First-principles data

When In3B2AsSb4 (space group R3m) is calculated with r2SCAN, the formation enthalpy is 0.2 eV atom⁻¹.
When Pb3Se2Te2Zn (space group Amm2, no. 38) is calculated with r2SCAN, the formation enthalpy is -0.5 eV atom⁻¹.
We ran HSE06 on NiSiS3 (space group C2/m) (remark: doubtful: it includes the strain energy of another functional's geometry) and found that its formation enthalpy is -0.7 eV atom⁻¹.
When Cd3In2GaP3Se3 (space group Cm) is calculated with HSE06, the formation enthalpy is -0.5 eV atom⁻¹.
We ran OFR2 on Al3As2In4P5 (space group R3m, no. 160) (remark: doubtful: it includes the strain energy of another functional's geometry) and found that its formation enthalpy is -0.4 eV atom⁻¹.
We ran PET-OMat-S (machine-learned potential) on NiCu8 (space group I4/mmm) and found that its formation enthalpy is 0.0 eV atom⁻¹.
We ran RPA@r²SCAN on TaGe2 (space group I4/mmm) and found that its formation enthalpy is -0.2 eV atom⁻¹.
When SrTa2Si2C (space group P4/mmm) is calculated with PBEsol, the formation enthalpy is -0.5 eV atom⁻¹.
When BaSrV2O7 (space group C2) is calculated with vdW-DF2, the formation enthalpy is -3.2 eV atom⁻¹.
When TiHfNiAu (space group P4mm) is calculated with r²SCAN-L, the formation enthalpy is -0.4 eV atom⁻¹.
We ran PBEsol on full-Heusler Ga2LiRh and found that its formation enthalpy is -0.6 eV atom⁻¹.
We ran PBEsol on CoSbS (space group Pca21) and found that its formation enthalpy is -0.5 eV atom⁻¹.
When IrNb5 (space group Cmmm, no. 65) is calculated with r2SCAN, the formation enthalpy is -0.3 eV atom⁻¹.
We ran mBEEF on ordered HgSe0.6Te0.4 (space group R3m, no. 160) and found that its formation enthalpy is -0.2 eV atom⁻¹.
We ran HSE06 on As2IrLa (space group R-3m, no. 166) (remark: doubtful: it includes the strain energy of another functional's geometry) and found that its formation enthalpy is -1.1 eV atom⁻¹.
We ran PET-OMat-S (machine-learned potential) on SSe2Sn4Te (space group Cmmm, no. 65) and found that its formation enthalpy is -0.4 eV atom⁻¹.
When zinc indate (space group Cmcm, no. 63) is calculated with r²SCAN+D3(BJ)-ATM, the formation enthalpy is -1.7 eV atom⁻¹.
When PdPtNi8 (space group P4/m) is calculated with PET-OMat-S (machine-learned potential), the formation enthalpy is 0.0 eV atom⁻¹.
We ran r²SCAN+D3(BJ) on CO3Sb (space group R-3m, no. 166) and found that its formation enthalpy is -1.2 eV atom⁻¹.
We ran HSE06 on AlSiY (space group P-62m, no. 189) (remark: doubtful: it includes the strain energy of another functional's geometry) and found that its formation enthalpy is -0.6 eV atom⁻¹.
Experimentally, GeSe2 (P21/c) has a formation enthalpy of -0.353 eV per atom (by combustion calorimetry in fluorine). When germanium(IV) selenide (space group P3121, no. 152) is calculated with SCAN (remark: doubtful: it includes the strain energy of another functional's geometry), the formation enthalpy is -0.2 eV atom⁻¹.
We ran PET-OMat-S (machine-learned potential) on NbNi5 (space group F-43m) and found that its formation enthalpy is -0.2 eV atom⁻¹.
We ran HSE06 on Hf4GaSi (space group I422) and found that its formation enthalpy is -0.6 eV atom⁻¹.
We ran r2SCAN on Li2PTl (space group Fm-3m, no. 225) and found that its formation enthalpy is -0.4 eV atom⁻¹.